| formula | space group | case | observed | method | remark | result |
|---|---|---|---|---|---|---|
| Th2Zn | I4/mcm | - | - | r2SCAN+SOC | - | density of states within about 0.2 eV of the Fermi level 0.966 states/eV per atom |
| Sr2TiRuO6 | I4/m | - | - | PBE | - | density of states within about 0.2 eV of the Fermi level 0.584 states/eV per atom |
| BaAu5 | P6/mmm | - | - | vdW-DF2 | - | density of states within about 0.2 eV of the Fermi level 0.437 states/eV per atom |
| AuCu3-type ScIn3 | - | - | - | PBE | - | density of states within about 0.2 eV of the Fermi level 0.498 states/eV per atom; shear modulus (Hill average) 22.46 GPa; Young's modulus (Hill average) 59.65 GPa; elastic constant C11 89.59 GPa; elastic constant C12 41.73 GPa; elastic constant C44 21.54 GPa |
| SnTaGe2 | P3m1 | - | - | PBE+SOC | - | density of states within about 0.2 eV of the Fermi level 0.637 states/eV per atom; mean Fermi velocity 3.063 10⁵ m/s |
| HfNbS4 | - | sheet, -2% in-plane biaxial strain | - | r²SCAN | - | density of states within about 0.2 eV of the Fermi level 0.320 states/eV per atom |
| B2 CuZr | - | [110] axis strained by +1%, remaining dimensions unchanged | - | revPBE | - | density of states within about 0.2 eV of the Fermi level 1.413 states/eV per atom; mean Fermi velocity 2.904 10⁵ m/s |
| YPdZnAl | F-43m | on the lattice of ScPdZnAl | - | PBE | - | density of states within about 0.2 eV of the Fermi level 0.370 states/eV per atom; mean Fermi velocity 5.871 10⁵ m/s |
| ordered W0.5Mo0.5PI | P-6m2 | - | - | LDA | - | density of states within about 0.2 eV of the Fermi level 0.566 states/eV per atom |
| CsCl-type AlRh | - | lattice fixed to that of MnRh | - | PBEsol | - | density of states within about 0.2 eV of the Fermi level 0.279 states/eV per atom |
| Pb2Al | I4/mmm | on the lattice of Sn2Al | - | LDA | - | density of states within about 0.2 eV of the Fermi level 0.544 states/eV per atom |
| lead iron tantalate | Pmm2 | -2% biaxial strain parallel to (010) | unstrained Pb2FeTaO6 (alloy, R3m): ordered moment = 3.08 μB (for Fe, 10 K, neutron powder diffraction) | PBEsol | not the ground state | density of states within about 0.2 eV of the Fermi level 0.268 states/eV per atom; spin polarisation near the Fermi level -55.30 %; largest spin moment on one atom 3.351 μB |